| Formula | Space group | Case | Functional | Remark | Computed band gap [eV] | lab value |
|---|---|---|---|---|---|---|
| In3YN4 | R-3m | - | DFT-HSE06 | - | 1.79 | - |
| (010) wolframite-type VInO4 surface | P2/c | 17.2 Å film | DFT-PBE | - | 1.63 | - |
| LiNbO3-type ZnGeO3 | R3c | - | PBE0 | - | 4.27 | - |
| (010) Ta2O5 surface | Pmmn | 19.5 Å film | HSE06@PBE | - | 2.79 | bulk Ta2O5 (phase not stated): band gap = 3.9 eV |
| GaAl4P5 | I-4 | (100) surface, 4.3 Å film | HSE06@PBE | - | 1.27 | - |
| KSbO3 | R-3 | (11-20) surface, 10.8 Å film | DFT-PBE | - | 2.40 | - |
| PtSnS4 | - | freestanding sheet | HSEsol | - | 2.12 | - |
| (010) ordered NbAs1.5P0.5 surface | Cm | 5.0 Å film | DFT-HSE06 | - | 0.00 | - |
| (001) Nb2Ta surface | Fmmm | 7.0 Å film | LDA (VWN) | - | 0.00 | - |
| wurtzite CdSe | P63mc | - | WC | - | 0.65 | band gap = 1.74 eV (300 K) |
| ordered Al0.5In0.25Ga0.25Te | I222 | - | DFT-PBEsol | - | 0.00 | - |
| (11-20) MgGeN2 surface | P3m1 | 6.4 Å film | HSE06@PBE | - | 2.25 | MgGeN2 (Pna21): band gap = 4.28 eV (film, optical transmittance) |
| PtSSe | P2_1/m | - | DFT (LDA) | doubtful: the gap is so narrow that the bands may be crossed or inverted | 0.04 | - |
| (001) Al3Cu2 surface | Immm | 20.8 Å film | DFT-PBE | - | 0.00 | - |
| (111) antifluorite Be2B surface | Fm-3m | 7.9 Å film | r²SCAN+D3(BJ) | - | 0.00 | - |
| (110) zinc-blende InP surface | F-43m | 16.9 Å film | HSE06@PBE | - | 1.48 | bulk InP (F-43m): band gap = 1.35 eV (300 K) |
| ordered In0.5Al0.25Ga0.25N | P3m1 | - | GW (G0W0 from PBE) | - | 1.34 | - |
| SiGe | C2/c | (110) surface, 9.9 Å film, hydrogen-capped | DFT-PBEsol | - | 1.27 | Si0.5Ge0.5 (alloy, amorphous): optical gap = 1.43 eV (film, hydrogenated a-Si,Ge:H, about 50 at.% Ge, magnetron sputtered, Tauc plot) |
| SnZrPbBaO6 | Pmm2 | - | HSE06@PBE | - | 4.67 | - |
| (110) AlWAs surface | I4mm | 11.6 Å film | rSCAN | - | 0.00 | - |
| TaAl | Cmmm | (010) surface, 19.0 Å film | DFT-PBEsol | - | 0.00 | bulk TaAl (phase not stated): band gap = 0 eV (metallic, no gap) |
| Cu3AgO2 | - | (0001) thin film, about 12 Å thick (on the ordered crystal's own axes) | HSEsol | - | 2.02 | - |
| MoSeTe | P-3m1 | - | GLLB-SC | - | 0.59 | - |
| Sn4GeCSi10 | Cm | - | DFT-PBEsol | - | 0.00 | - |
| RuLaSr2O6 | R-3 | - | DFT-r2SCAN | - | 1.38 | - |
| (11-20) CrAgTe2 surface | R3m | 6.2 Å film | DFT-r2SCAN | - | 0.00 | - |
| InBP2 | P3m1 | - | optB86b-vdW | - | 0.00 | - |
| rhombohedral Sb | - | - | revPBE | - | 0.00 | Sb (amorphous): band gap = 0.1 eV |
| NbAlAs2Br2 | Pm | freestanding sheet, 2 layers | HSE06@PBE | - | 0.63 | - |
| (11-20) ordered Cd0.25Zn0.75S surface | P3m1 | 7.8 Å film | DFT-PBE | - | 2.27 | Cd0.25Zn0.75S (alloy, P63mc): band gap = 3.2 eV (film, optical absorption) |
| w-BN | P63mc | (10-10) surface, 8.8 Å film | HSE06@PBE | - | 5.22 | bulk BN (hexagonal, P63/mmc): band gap = 6.0 eV (direct) |
| (110) HfSiO4 surface | I4_1/amd | 9.4 Å film | HSE06@PBE | - | 6.17 | bulk HfSiO4 (amorphous): band gap = 6.0 eV |